When Mn₄Li₅O₁₀ in P1, No. 1 is calculated with r²SCAN+U, the volume is 8.8 A^3/atom.

We ran r²SCAN+rVV10 on CuPt-ordered GaAs₀.₅P₀.₅ and found that its volume is 21.3 A^3/atom.

We ran r²SCAN+U on V7O8 in I-42m and found that its volume is 10.3 A^3/atom.

We ran DFT (r2SCAN) on In₂CuCa in Cmcm, No. 63 and found that its volume is 22.1 A^3/atom. As measured, it has a volume of 22.09 Å³/atom (diffraction).